Q: What does r2SCAN meta-GGA give for LiCuAl₂Se₄ (I-4)?
A: The static dielectric constant is 7.8.

Task: estimate the rSCAN result for ordered In₀.₅Al₀.₂₅Ga₀.₂₅Te₀.₅Se₀.₅ (P1) (remark: doubtful: it includes the strain energy of another functional's geometry).
Answer: formation energy -0.54 eV per atom

Task: estimate the DFT-LDA result for V₂MoCr (Fm-3m) (uniaxial strain ∥ [110]: +1.5%, transverse dimensions constant).
Answer: density of states within about 0.2 eV of the Fermi level 0.754 states/eV per atom, mean Fermi velocity 5.624 10⁵ m/s, energy relative to the unstrained cell 3.178 meV/atom and uniaxial stress, positive in tension 5.031 GPa

Q: What does DFT (PBEsol) give for 8H-SiC?
A: The lowest optical phonon at the zone centre (negative if imaginary) is 109.3 cm⁻¹, the mean electronic relative permittivity is 7.161, the long-wavelength refractive index (mean over directions) is 2.676 and the birefringence (extraordinary less ordinary index) is 0.039.
Experimentally, SiC (3C, F-43m) has an electronic permittivity of 6.38 (298 K). Experimentally, SiC (4H, P63mc) has a refractive index of 2.64 (at 600 nm). Experimentally, SiC (8-layer polytype, P63mc) has a size of the birefringence of 0.0377 (doped, at 584 nm, interference fringes in a prism).

Task: estimate the optB88-vdW+U result for Ca₂P₂O₇ (C2/m).
Answer: volume 13.1 Å³ per atom
In experiments on Ca2P2O7 (P41), the volume is 12.27 Å³/atom (diffraction).

Task: estimate the MEAM (force field) result for Cr₂Co (Fd-3m).
Answer: volume 12.9 Å³ per atom

Task: estimate the HSE06 hybrid DFT result for LaZnGa (P4/nmm).
Answer: elastic constant C33 86.00 GPa, elastic constant C44 31.34 GPa, Poisson's ratio (Hill average) 0.220, longitudinal speed of sound in a polycrystal 3.935 km/s, transverse speed of sound in a polycrystal 2.357 km/s and elastic Debye temperature 268.8 K

Q: What does r2SCAN+rVV10 give for LaNiGe₂ (R-3m)?
A: The formation energy is -0.74 eV per atom.

Q: What does HSE06 hybrid DFT give for Cu₅Ge (C2/m)?
A: The formation energy is -0.02 eV per atom.

Q: What does DFT (PBEsol) give for ordered Cs₀.₅Rb₀.₅AgS (P4mm)?
A: The elastic Debye temperature is 174.8 K.

Task: estimate the rev-vdW-DF2 result for BSe (Fmm2).
Answer: energy relative to the R-3m structure 19.41 meV/atom

Q: What does DFT (PBEsol) give for TaTiW (Imma) (at the lattice parameters of ZrTiW)?
A: The resistivity at 300 K is 45.7 μΩ cm.

Task: estimate the r2SCAN+D3(BJ) result for Ca₃SrNb₂O₉ (P-3m1).
Answer: mean electron effective mass 0.74 electron masses

Task: estimate the r2SCAN+SOC result for HfGe2 (Cmcm) (-1% uniaxial strain along [001]).
Answer: calculated band gap 0.00 eV
When unstrained HfGe2 (Cmcm) is measured, the band gap is 0 eV (a metal, no gap).

Q: What does r2SCAN meta-GGA give for Sn₄CGe₃ (Amm2) (remark: without LO-TO splitting)?
A: The highest zone-center phonon frequency is 478 cm⁻¹.

Task: estimate the DFT (PBEsol) result for WSiGe (P3₂12).
Answer: lowest optical phonon at the zone centre (negative if imaginary) 128.2 cm⁻¹

Task: estimate the DFT (PBEsol) result for Sc2GaN3 (P2/m).
Answer: elastic Debye temperature 773.2 K

Q: What does BEEF-vdW give for Sc₄P₃Se (Pm-3m)?
A: The bulk modulus is 93 GPa.

Task: estimate the r2SCAN meta-GGA result for NbZn2Al3 (P4/mmm).
Answer: resistivity times mean free path, ρλ (along c) 13.48 10⁻¹⁶ Ω m²

Q: What does HSE06 hybrid DFT give for ZrTiMo (P3m1) (remark: without LO-TO splitting)?
A: The highest zone-center phonon frequency is 224 cm⁻¹.

Q: What does TM give for LaPd₂Al (R-3m)?
A: The volume is 20.4 Å³ per atom.

Task: estimate the DFT (PBEsol) result for AgCuAl₂Te₄ (I-4) (under biaxial strain of +3% in the (100) plane) (remark: without LO-TO splitting).
Answer: highest zone-center phonon frequency 309 cm⁻¹

Task: estimate the r2SCAN meta-GGA result for In₂BNP₂ (Cm).
Answer: formation energy -0.17 eV per atom

Q: What does DFT (PBEsol) give for V₂CSi (Pmn2₁)?
A: The elastic Debye temperature is 640.1 K.

Task: estimate the DFT-LDA result for TiCu2 (P4/nmm).
Answer: density of states within about 0.2 eV of the Fermi level 0.483 states/eV per atom

Task: estimate the PET-MAD-S 1.6 (machine-learned potential) result for Ge₄RuP₄ (P1) (under biaxial strain of -3% in the (001) plane).
Answer: lowest optical phonon at the zone centre (negative if imaginary) 131.8 cm⁻¹

Q: What does r2SCAN+D3(BJ) give for Al2S2IBr (Cm) (+3.6% shear strain between [010] and [100])?
A: The calculated band gap is 2.29 eV.

Q: What does vdW-DF-cx give for A15 Ti₃Pd?
A: The volume is 15.7 Å³ per atom.

Q: What does DFT (PBEsol) give for MgHfRhGa (F-43m)?
A: The elastic constant C44 is 70.96 GPa, the Poisson's ratio (Hill average) is 0.354, the longitudinal speed of sound in a polycrystal is 4.436 km/s, the transverse speed of sound in a polycrystal is 2.107 km/s and the elastic Debye temperature is 277.3 K.

Task: estimate the vdW-DF3-opt2 result for K5NCl2 (R-3m).
Answer: calculated band gap 0.00 eV

Q: What does DFT (PBEsol) give for Ba₃GeO (Imma) (remark: without LO-TO splitting)?
A: The highest zone-center phonon frequency is 305 cm⁻¹.

Task: estimate the MS-PBEl result for MgMoRu₂ (P4/mmm).
Answer: density of states within about 0.2 eV of the Fermi level 0.482 states/eV per atom and mean Fermi velocity 3.868 10⁵ m/s